At the DFT (r2SCAN) level, Gd4 S12 Si3 (P21/c, monoclinic) shows a shear modulus of 18 GPa and a Young's modulus of 47 GPa.
According to DFT (r2SCAN), Ba1 F4 Pd1 (I4/mcm, tetragonal) has a shear modulus of 14 GPa and a Young's modulus of 39 GPa.
At the DFT (r2SCAN) level, D023 TiAl3 (I4/mmm, tetragonal) shows a shear modulus of 94 GPa and a Young's modulus of 223 GPa. Measurements on TiAl3 (tI8, I4/mmm) find a shear modulus of 93 GPa (polycrystal, average of single-crystal constants) and a Young's modulus of 215.7 GPa (polycrystal, average of single-crystal constants).
At the r²SCAN+rVV10 level, Au1 Si1 (Pnma, orthorhombic) shows a shear modulus of 15 GPa and a Young's modulus of 42 GPa.
At the DFT (r2SCAN) level, Ni2AlSi (P21) shows a shear modulus of 81 GPa and a Young's modulus of 212 GPa.
According to r²SCAN+rVV10, Ag1 Cl6 Cs2 Sc1 (Fm-3m, cubic) has a shear modulus of 14 GPa and a Young's modulus of 36 GPa.
At the r²SCAN+rVV10 level, PtSe (R-3m) shows a shear modulus of 30 GPa and a Young's modulus of 80 GPa.
According to DFT (r2SCAN), Fe1 Pd12 Ti3 (P-6m2, hexagonal) has a shear modulus of 80 GPa and a Young's modulus of 212 GPa.
According to r²SCAN+rVV10, As1 Hf1 Mn1 (Pnma, orthorhombic) has a shear modulus of 80 GPa and a Young's modulus of 201 GPa.
At the r²SCAN+U level, Ca5 Dy1 Fe1 O30 Si6 Ti5 (P1, triclinic) shows a shear modulus of 67 GPa and a Young's modulus of 173 GPa.
According to DFT (r2SCAN), HfO2 (Pbcn) has a shear modulus of 83 GPa and a Young's modulus of 217 GPa. In the lab, HfO2 (P21/c) shows a shear modulus of 109.2 GPa (powder, sonic resonance at room temperature). In the lab, HfO2 (phase not stated) shows a Young's modulus of 220 GPa.
According to DFT (r2SCAN), O-phase Ti2NbAl has a shear modulus of 62 GPa and a Young's modulus of 162 GPa.
At the DFT (r2SCAN) level, edgarbaileyite (Hg6Si2O7) shows a shear modulus of 24 GPa and a Young's modulus of 65 GPa.
At the r²SCAN+rVV10 level, Cd3 Co1 Sb16 Sn8 Zn4 (I-4, tetragonal) shows a shear modulus of 24 GPa and a Young's modulus of 61 GPa.
According to DFT (PBEsol), Th2Tl (I4/mcm) has a shear modulus of 29 GPa and a Young's modulus of 76 GPa.
At the DFT (r2SCAN) level, O9 Ta2 Zn4 (P-3c1, trigonal) shows a shear modulus of 57 GPa and a Young's modulus of 155 GPa.
At the r²SCAN+rVV10 level, Hg1 In1 P1 Se1 (Pmn21, orthorhombic) shows a shear modulus of 21 GPa and a Young's modulus of 57 GPa.
According to r²SCAN+rVV10, Ge3 Y5 (P63/mcm, hexagonal) has a shear modulus of 57 GPa and a Young's modulus of 137 GPa.
At the r²SCAN+rVV10 level, FeGa2F9 (P-3m1) shows a shear modulus of 59 GPa and a Young's modulus of 153 GPa.
At the DFT (r2SCAN) level, O9 Sc4 Sr3 (R3, rhombohedral) shows a shear modulus of 63 GPa and a Young's modulus of 163 GPa.
At the DFT (r2SCAN) level, Co3 Ti5 (P4/mmm, tetragonal) shows a shear modulus of 80 GPa and a Young's modulus of 202 GPa.
At the DFT (r2SCAN) level, La8Pt17Sb14 (I4cm) shows a shear modulus of 31 GPa and a Young's modulus of 86 GPa.
According to DFT (r2SCAN), La3PBr3 (I4132) has a shear modulus of 19 GPa and a Young's modulus of 49 GPa.
According to DFT (r2SCAN), rock salt PbPo has a shear modulus of 24 GPa and a Young's modulus of 60 GPa.
According to DFT (r2SCAN), Ni1 Os1 Sb4 (P2/m, monoclinic) has a shear modulus of 66 GPa and a Young's modulus of 165 GPa.
According to r²SCAN+rVV10, Ni1 S1 Tl1 (P21/c, monoclinic) has a shear modulus of 16 GPa and a Young's modulus of 43 GPa.
According to DFT (r2SCAN), Cu1 Ir2 Y2 (Immm, orthorhombic) has a shear modulus of 41 GPa and a Young's modulus of 112 GPa.
At the DFT (r2SCAN) level, Zr27PTe26 (P-6m2) shows a shear modulus of 63 GPa and a Young's modulus of 156 GPa.
At the DFT (r2SCAN) level, Co8 Fe4 Ga3 Si1 (R-3m, rhombohedral) shows a shear modulus of 110 GPa and a Young's modulus of 281 GPa.
According to r²SCAN+U+rVV10, Magnéli phase V7O13 has a shear modulus of 100 GPa and a Young's modulus of 260 GPa.
According to DFT (r2SCAN), Si2 Th1 (I41/amd, tetragonal) has a shear modulus of 45 GPa and a Young's modulus of 119 GPa.
At the DFT (r2SCAN) level, Al4 C5 Zr2 (R-3m, rhombohedral) shows a shear modulus of 138 GPa and a Young's modulus of 334 GPa.